Computed values

ZnWO4 (P2/c), (001) surface, 7.5 Å film
functional: PBEsol
VBM depth below vacuum: 7.61 eV

ordered Hg$_{0.5}$Zn$_{0.5}$S (P3m1, No. 156), (11-20) facet, 7.9 Å film
functional: HSE06@PBE
VBM depth below vacuum: 6.58 eV

Sr$_{2}$TiSnO$_{6}$ (I4/m, No. 87), (100) facet, 11.2 Å film
functional: PBEsol
VBM depth below vacuum: 6.32 eV

MoSSe, 2D form
functional: PBEsol
VBM depth below vacuum: 5.60 eV

rutile SnO2 (P42/mnm), (100) surface, 4.8 Å film
functional: HSE06@PBE
VBM depth below vacuum: 9.34 eV
experiment: SnO2 (rutile, P42/mnm): ionisation energy = 8.5 eV

ordered In$_{0.5}$Ga$_{0.5}$Se (R3m, No. 160), 2D form, 4 layers
functional: PBEsol+D3(BJ)
remark: doubtful
VBM depth below vacuum: 4.74 eV

ThOSe (P4/nmm, No. 129), (100) facet, 8.0 Å film
functional: HSE06
VBM depth below vacuum: 5.10 eV

PbFBr (P4/nmm), (100) surface, 4.1 Å film
functional: AM05
VBM depth below vacuum: 6.79 eV

ordered Hf$_{0.5}$Zr$_{0.5}$O$_{2}$ (P2$_{1}$/m, No. 11), (010) facet, 7.2 Å film
functional: PBEsol
VBM depth below vacuum: 5.85 eV

Al$_{2}$Si$_{2}$O$_{7}$ (C2/c, No. 15), (001) facet, 8.8 Å film
functional: PBE0@PBE
VBM depth below vacuum: 8.39 eV

TaNO (C2/m, No. 12), (001) facet, 19.2 Å film
functional: PBE
VBM depth below vacuum: 6.08 eV

TlIn$_{2}$P$_{3}$ (P3m1, No. 156), (11-20) facet, 8.4 Å film
functional: r2SCAN
VBM depth below vacuum: 5.34 eV

c-Si, (001) facet, 6.8 Å film, hydrogen-capped
functional: PBEsol
VBM depth below vacuum: 5.24 eV

alpha-quartz SiO$_{2}$, (0001) facet, 7.4 Å film
functional: LDA
VBM depth below vacuum: 8.72 eV
experiment: SiO2 (amorphous): ionisation energy = 9.4 eV

Al$_{7}$GaTe$_{4}$Se$_{4}$, 2D form
functional: PBEsol
VBM depth below vacuum: 5.16 eV

SnSO$_{4}$, 2D form
functional: PBE
VBM depth below vacuum: 7.66 eV